{"formula": "monoclinic Au2HfSSe2", "sg": "C2/m", "xc": "WC", "volume [Å³ per atom]": 22.4}
{"formula": "monoclinic SnZn2SeS2", "sg": "C2/m", "xc": "r2SCAN", "volume [Å³ per atom]": 22.6}
{"formula": "tetragonal Ti5Ir4Al", "sg": "P4/mmm", "xc": "r2SCAN", "volume [Å³ per atom]": 15.2}
{"formula": "hexagonal Hf5Al4", "sg": "P63/mcm", "xc": "vdW-DF3-opt2", "volume [Å³ per atom]": 19.1}
{"formula": "rhombohedral Cd2Sn2ZnSe5", "sg": "R3m", "case": "pressurized to 4.5 GPa", "xc": "PBEsol", "volume [Å³ per atom]": 21.7}
{"formula": "tetragonal PdNiSn4", "sg": "P4/mmm", "case": "+1.5% strain applied along the [001] axis", "xc": "BLYP", "volume [Å³ per atom]": 24.2}
{"formula": "Ag2AlBiO4", "sg": "P2/m", "xc": "HSE06", "volume [Å³ per atom]": 14.3}
{"formula": "tetragonal LuGaH4F2", "sg": "I4/mmm", "xc": "r2SCAN", "volume [Å³ per atom]": 14.4}
{"formula": "hexagonal CaRuO3", "sg": "P63/mmc", "xc": "SevenNet-l3i5 (machine-learned potential)", "volume [Å³ per atom]": 12.3, "expt.": "CaRuO3 (Pnma): volume = 11.29 Å³/atom (diffraction)"}
{"formula": "tetragonal SrMg2Ir4Si4", "sg": "I-42m", "xc": "MACE-MPA-0 (machine-learned potential)", "volume [Å³ per atom]": 18.3}
{"formula": "tetragonal ordered Hf0.25Zr0.25Ti1.5Mn", "sg": "I4/mmm", "case": "pressurized to 20 GPa", "xc": "CHGNet 0.3.0 (machine-learned potential)", "volume [Å³ per atom]": 13.9}
{"formula": "orthorhombic BaCaCdSb2", "sg": "Cmc21", "case": "+1% strain applied along the [100] axis", "xc": "HSE06", "volume [Å³ per atom]": 33.6}
{"formula": "ZrFeNi6", "sg": "P4/mmm", "xc": "r2SCAN", "volume [Å³ per atom]": 11.9}
{"formula": "cubic CoIn2", "sg": "Fm-3m", "xc": "r2SCAN", "remark": "doubtful: a missing or small moment may come from starting with too little spin, or none", "volume [Å³ per atom]": 19.3, "expt.": "CoIn2 (Fddd): volume = 18.46 Å³/atom (diffraction)"}
{"formula": "cubic Cr6PdGa", "sg": "Pm-3", "xc": "MS-B86bl", "volume [Å³ per atom]": 12.0}
{"formula": "YHCl2", "sg": "P63/mmc", "case": "+1% uniaxial strain along [1-100]", "xc": "HSE06+D3(BJ)", "volume [Å³ per atom]": 18.9}